{"compound": "AlScO3", "space_group": "Cc", "method": "MACE-MPA-0 (machine-learned potential)", "remark": "without LO-TO splitting", "highest phonon wavenumber at q = 0 (without LO–TO splitting) [cm⁻¹]": 756}
{"compound": "BiLi2AsO6", "space_group": "P4/m", "method": "MACE-MPA-0 (machine-learned potential)", "lowest ω_opt(Γ) (< 0 if imaginary) [cm⁻¹]": -264.9}
{"compound": "rock-salt GeSe", "method": "DFT-LDA", "E − E(Pnma) [meV atom⁻¹]": -25.11, "polycrystalline shear modulus in the Voigt-Reuss-Hill approximation [GPa]": 52.83, "VRH Young's modulus [GPa]": 126.6, "polycrystalline Poisson's ratio ν (Hill average)": 0.198, "polycrystalline longitudinal elastic wave velocity vl [km/s]": 4.843, "transverse sound velocity vt of the polycrystalline aggregate [km/s]": 2.971}
{"compound": "MnP-type FeP", "lab value": "ordered moment 0.37 μB (MnP-type orthorhombic, helimagnetic, for Fe, neutron diffraction)", "method": "DFT (r2SCAN)", "maximum atom-resolved spin moment [Bohr magnetons]": 1.080}
{"compound": "rock-salt BaO", "system": "at 2 GPa", "method": "DFT (r2SCAN)", "volume per atom [Å3/atom]": 21.2}
{"compound": "Ti2AlCuO6", "space_group": "R3", "system": "biaxial ε∥ = +2.4%, (0001) plane", "method": "DFT (PBEsol)", "volume per atom [Å3/atom]": 10.0}
{"compound": "Au3Sb", "space_group": "P-6m2", "method": "PET-OMat-S (machine-learned potential)", "volume per atom [Å3/atom]": 20.3}
{"compound": "Ga3AlAs4", "space_group": "P3m1", "system": "at 4 GPa", "method": "DFT-LDA", "volume per atom [Å3/atom]": 21.1}
{"compound": "Nb3V3Ru2", "space_group": "R3m", "method": "PET-OMat-S (machine-learned potential)", "remark": "without LO-TO splitting", "highest phonon wavenumber at q = 0 (without LO–TO splitting) [cm⁻¹]": 280}
{"compound": "GeZrCSn", "space_group": "P3m1", "method": "PET-OMat-S (machine-learned potential)", "remark": "doubtful: it includes the strain energy of another functional's geometry", "formation energy per atom [eV atom⁻¹]": 0.37}
{"compound": "ZnTe", "space_group": "F-43m", "system": "biaxial ε∥ = +2.25%, (001) plane", "lab value": "unstrained ZnTe (F-43m): volume 28.22 Å³/atom (diffraction)", "method": "SCAN", "volume per atom [Å3/atom]": 28.5}
{"compound": "TlAlF4", "space_group": "P4/mmm", "system": "+1.5% uniaxial strain along [001]", "method": "HSE06@PBE", "calculated E_gap [eV]": 5.42}
{"compound": "PtSnS2Te2", "space_group": "P2/m", "system": "biaxial ε∥ = -1.5%, (001) plane", "method": "PET-OMAD-S (machine-learned potential)", "volume per atom [Å3/atom]": 23.2}
{"compound": "SrSc2ZrO6", "space_group": "R32", "method": "DFT (PBE)", "density [g/cc]": 4.665, "mean nearest-neighbour distance [Å]": 2.055, "lattice parameter a [Å]": 5.672, "c lattice constant [Å]": 13.98, "average Zr-site bond length (3 nearest neighbors) [Å]": 2.004}
{"compound": "GaInSeTe", "space_group": "P-6m2", "method": "PBE+D3", "formation energy per atom [eV atom⁻¹]": -0.43}
{"compound": "AlSc2BN4", "space_group": "Pm", "system": "cell parameters taken from Ga2AlBN4", "method": "MS2", "calculated minimum direct band gap [eV]": 1.902}